{"formula": "ordered Cd0.6Hg0.4S0.2Se0.8", "sg": "R3m", "xc": "HSE06", "computed band gap [eV]": 0.6}
{"formula": "CdHfO3", "sg": "R-3", "xc": "GGA-PBEsol", "computed band gap [eV]": 2.9}
{"formula": "LaPtNiSi", "sg": "R3m", "case": "lattice fixed to that of LaPtNiAl", "xc": "HISS+SOC", "computed band gap [eV]": 0.0}
{"formula": "tetragonal LaVO4", "sg": "I41/amd", "xc": "r2SCAN+rVV10", "computed band gap [eV]": 3.5, "experiment": "LaVO4 (P21/c): optical gap 3.4 eV (roughly, from a Tauc plot that assumes an indirect gap, at room temperature, by diffuse reflectance, on a polycrystal)"}
{"formula": "Nb11Os", "sg": "Immm", "case": "at 12 GPa", "xc": "GGA-PBEsol", "computed band gap [eV]": 0.0}
{"formula": "Cd3Hg2Zn3S8", "sg": "P3m1", "xc": "r2SCAN0", "computed band gap [eV]": 2.5}
{"formula": "LaBi2O4Br", "sg": "P4/mmm", "xc": "GGA-PBEsol", "computed band gap [eV]": 1.1}
{"formula": "Cs2CdS2", "sg": "Ibam", "case": "ε_biax = +1.6% in the (010) plane", "xc": "LDA", "computed band gap [eV]": 2.1}
{"formula": "Cs2PuBrCl5", "sg": "Cm", "xc": "HSE06", "computed band gap [eV]": 2.8}
{"formula": "Zr3CoPtNiAl3", "sg": "P-6", "xc": "HSEsol+SOC", "computed band gap [eV]": 0.0}
{"formula": "SnGe3S4", "sg": "Pm", "case": "+2.4% biaxial strain in the (001) plane, other dimensions held", "xc": "HSE06", "computed band gap [eV]": 1.7, "experiment": "Ge0.75Sn0.25S (Pnma): band gap 1.4 eV (nanostructure, diffuse reflectance)"}
{"formula": "Zr7Au", "sg": "P4/mmm", "xc": "mBEEF", "computed band gap [eV]": 0.0}
{"formula": "CsInBr2", "sg": "C2/c", "xc": "HISS", "computed band gap [eV]": 3.2}
{"formula": "CaIrGe3", "sg": "I4mm", "xc": "HSE06", "computed band gap [eV]": 0.0}
{"formula": "LiCdPTe4", "sg": "I-4", "case": "-1.6% [110] uniaxial strain", "xc": "HSE06", "computed band gap [eV]": 1.4}
{"formula": "SrPdAuSi2", "sg": "I-4m2", "xc": "HSE06", "computed band gap [eV]": 0.0}
{"formula": "BaAuP", "sg": "P6_3/mmc", "xc": "HSE06", "computed band gap [eV]": 0.0}
{"formula": "AgPt5", "sg": "P4/mmm", "case": "lattice fixed to that of AgAl5", "xc": "HSE06", "computed band gap [eV]": 0.0}
{"formula": "AgGa2AsSe2", "sg": "I-4m2", "xc": "LC-ωPBE", "computed band gap [eV]": 5.5}
{"formula": "Sc2TiO", "sg": "Cmmm", "xc": "GGA-PBEsol", "computed band gap [eV]": 0.0}
{"formula": "ordered InAs0.75Sb0.25", "sg": "P3m1", "xc": "HSE06", "computed band gap [eV]": 0.0}
{"formula": "Pt3Te5Se", "sg": "R3", "xc": "BEEF-vdW", "computed band gap [eV]": 0.0}
{"formula": "AgAuCuSbS4", "sg": "P222", "xc": "HSE06", "computed band gap [eV]": 1.9}
{"formula": "ZnIn4N4S", "sg": "R3m", "case": "+2% equibiaxial strain in (0001), other strain components zero", "xc": "HSE06", "computed band gap [eV]": 0.3}
{"formula": "Zr2N2S", "sg": "P-3m1", "case": "-2.4% uniaxial strain along [0001], other dimensions held", "xc": "HSE06", "computed band gap [eV]": 1.5, "experiment": "Zr2N2S (P63/mmc): optical gap 2.9 eV (film, nanostructure, 99 nm, ellipsometry)"}
{"formula": "K3Cu2AgC6", "sg": "C2/m", "xc": "GGA-PBEsol", "remark": "doubtful: it relaxed to a cell whose proportions differ from the given one's by over 8%", "computed band gap [eV]": 1.8}
{"formula": "Mn2FeSi3", "sg": "Cmmm", "xc": "HSE06", "computed band gap [eV]": 0.0}
{"formula": "FeB-type TiSi", "case": "ε_biax = +1% in the (001) plane", "xc": "r2SCAN+D3(BJ)", "computed band gap [eV]": 0.0, "experiment": "unstrained TiSi (Pnma): band gap 0 eV (metallic, no gap)"}
{"formula": "Au3SiF7", "sg": "Cm", "xc": "HSE06", "computed band gap [eV]": 1.9}
{"formula": "TaNb2Au6Ga3", "sg": "Cmmm", "xc": "GGA-PBEsol", "computed band gap [eV]": 0.0}
{"formula": "α-quartz GeO2", "sg": "P3_121", "case": "shear strain of +2.25% between the [1-100] and [11-20] directions", "xc": "GW (G₀W₀@r2SCAN)", "computed band gap [eV]": 6.5, "experiment": "unstrained GeO2 (hexagonal, quartz type, P3121): band gap 6.6 eV"}
{"formula": "MgAgScTe3", "sg": "Cm", "xc": "HSE03", "computed band gap [eV]": 2.1}